Calculated properties

| compound | space group | case | experiment | theory | result |
|---|---|---|---|---|---|
| Ge | P43212 | - | volume 20.45 Å³/atom (diffraction) | DFT (PBE) | V/N 21.6 A^3/atom |
| Sb2Se3 | Pnma | sheet, 1 layer | Sb2Se3 (orthorhombic, Pbnm setting, Pnma): ionisation energy 5.13 eV ((100) face, XPS valence band edge and secondary electron cut-off) | DFT-LDA | IP 5.31 eV |
| CdHgSeTe | P3m1 | neutral Se vacancy, 36-atom cell | - | DFT-LDA | avg. 1NN radial relaxation around the defect (+ outward, − inward) -0.309 Å; maximum atomic displacement in the host lattice 0.848 Å |
| Ga5NP3As | Imm2 | - | - | r2SCAN0 | calculated lowest direct bandgap 2.142 eV |
| Ag₃Al₄ | R3m | (11-20) surface, 4.4 Å thick film | - | DFT (PBEsol) | N(E) within ~0.2 eV of EF 0.373 states/eV per atom |
| Bi₂Te₃ | R-3m | 2D sheet, number of layers: 2 | - | revPBE+D3(BJ) | effective mass of electrons 0.09 m₀ |
| WSTe | R3m | 2D sheet, number of layers: 2 | - | PBE+D3(BJ) | mean distance to the closest neighbouring atom 2.523 Å; vertical height h between the lowest and highest atoms 9.829 Å; average interlayer spacing 6.423 Å |
| Bi₂O₂Te | I4/mmm | (1 0 1) surface, 3.8 Å thick film | - | PBEsol+D3(BJ) | CBM depth below vacuum 3.54 eV |